Q: What does DD-r²SCANH give for H1 O2 Sc1 in No. 36?
A: The excess of the least direct gap over the band gap by DD-r2SCANH is 0.00 eV.

Task: estimate the vdW-DF-cx result for Al1 I1 La1 in No. 164.
Answer: density 4.94 g/cm³, energy above competing phases 11 meV/atom and states at Fermi level 0.57 per eV per atom

Task: estimate the r²SCAN+rVV10 result for Al1 As1 O4 in No. 155.
Answer: formation energy -2.08 eV per atom
When Al1 As1 O4 (P3121) is measured, the formation enthalpy is -1431.1 kJ/mol (298.15 K).

Task: estimate the r2SCAN meta-GGA result for Rh2IrPd in R-3m.
Answer: volume 14.1 Å³ per atom

Q: What does DD-r²SCANH with spin-orbit coupling give for Br2 Mo3 S6 in No. 38?
A: The excess of the least direct gap over the band gap by DD-r2SCANH is 0.69 eV.

Q: What does DD-r²SCANH give for Ca1 O9 P2 S1 in No. 4?
A: The excess of the least direct gap over the band gap by DD-r2SCANH is 0.00 eV.

Q: What does r2SCAN meta-GGA give for Be3 O4 Sr1 in No. 190?
A: The hole self-trapping energy is 0.70 eV and the depth of the self-trapped hole's level is 1.88 eV.

Task: estimate the r2SCAN meta-GGA result for D022 NbPd3 in No. 139.
Answer: density 11.20 g/cm³, energy above competing phases -41 meV/atom, cohesive energy 5.11 eV/atom and states at Fermi level 0.46 per eV per atom

Q: What does r2SCAN meta-GGA give for Al1 Li1 Mg2 Se4 in No. 7?
A: The net magnetic moment is 0.00 μB per atom.

Q: What does our DFT code (r²SCAN) give for 10^19.45 cm⁻³ Ga-doped germanium grown at a temperature of 700 °C (remark: an upper limit)?
A: The log10 of the compensating charge per cm³ is 12.

Task: estimate the r2SCAN meta-GGA result for Pt2 Sn1 Tm1 in No. 194.
Answer: volume 19.6 Å³ per atom

Task: estimate the HSE06+D3 result for matlockite-type PbBrF.
Answer: formation energy -1.74 eV per atom

Task: estimate the r2SCAN meta-GGA result for B2 CsCl.
Answer: volume 35.5 Å³ per atom
Experiment gives it a volume of 34.84 Å³/atom (diffraction).

Task: estimate the r²SCAN+rVV10 result for Cu2 S4 Si1 Tl2 in No. 15.
Answer: volume 23.4 Å³ per atom

Q: What does r²SCAN+rVV10 give for Rh1 S1 Sb1 in No. 198?
A: The density is 7.71 g/cm³, the energy above competing phases is -135 meV/atom and the cohesive energy is 4.59 eV/atom.
Measurements on it find a density of 7.79 g/cm³ (pyrite type, 298 K, ordered, X-ray density).

Task: estimate the r²SCAN+rVV10 result for the (211) surface of Ti3Pt in Pm-3n.
Answer: surface energy 2.44 J/m²

Q: What does GGA-PBEsol give for Ti on 3-plane BeTe on GaAs(110)?
A: The log10 of the density of mid-gap states is 13.10 per eV and cm² and the work of separation is 0.929 J/m².

Q: What does HSE06 hybrid DFT give for In2 Mg1 Se4 in No. 82?
A: The calculated band gap is 2.30 eV.

Task: estimate the r²SCAN+rVV10 result for Ba2 Ga1 O6 Sb1(100) in No. 225 (against: water).
Answer: ionisation energy by the slab's functional 5.17 eV and electron affinity by the slab's functional 3.92 eV

Task: estimate the r²SCAN+rVV10 result for Ag3 S1 Te2 in No. 63.
Answer: calculated band gap 0.00 eV

Q: What does r2SCAN meta-GGA give for Na3MgH5 in P4/mbm?
A: The formation energy is -0.28 eV per atom.

Task: estimate the VASP (PBEsol) result for beryllium-doped BP with a dopant concentration of 10^17.4 cm⁻³, grown at 1100 °C and anion share 0 (remark: in holes, at the solubility limit).
Answer: log10 of the doping limit per cm³ 19.59

Task: estimate the r2SCAN meta-GGA result for Rh3 Si2 Sn1 in No. 63.
Answer: volume 15.7 Å³ per atom

Task: estimate the HSE06 hybrid DFT result for Co1 Ir1 Na2 S4 in No. 166.
Answer: calculated least direct gap 1.69 eV

Q: What does r2SCAN meta-GGA give for Co1 Tc1 Ti2 in No. 225?
A: The largest atomic moment is 1.00 μB, the magnetisation is 0.00 T, the size of the spin polarisation at Fermi level is 0.0 % and the lead of parallel spins over the best other order is -27 meV per magnetic atom.

Task: estimate the r2SCAN meta-GGA result for B2 O6 Sr3 in No. 167.
Answer: formation energy -3.10 eV per atom

Q: What does G0W0@r²SCAN give for Al2 Lu1 O6 Y1 in No. 146?
A: The least direct gap by G0W0 from r2SCAN is 8.12 eV and the excess of the least direct gap over the band gap by G0W0 from r2SCAN is 0.03 eV.

Task: estimate the r²SCAN+U ΔSCF, scaled to measurement result for K2SiF6 in P-3m1.
Answer: estimated energy of Eu²⁺'s lowest 4f-5d absorption 3.93 eV

Q: What does r2SCAN meta-GGA give for Ba1 Be4 O5 in No. 12?
A: The density is 4.51 g/cm³ and the cohesive energy is 5.97 eV/atom.

Task: estimate the r²SCAN+rVV10 result for Po2 Ra3 S3 Sc1 in No. 42.
Answer: density 6.35 g/cm³, energy above competing phases 192 meV/atom and cohesive energy 4.40 eV/atom

Task: estimate the r2SCAN meta-GGA result for B1 Ga3 W2 Zr3 in No. 193.
Answer: density 9.78 g/cm³, cohesive energy 5.82 eV/atom and states at Fermi level 0.415 per eV per atom

Q: What does our DFT code (PBEsol) give for Si: silicon with 2 B and 1 Pt added, and 1 Si removed, in charge state −2, structure b00e8d?
A: The energy from the start is -1.56 eV.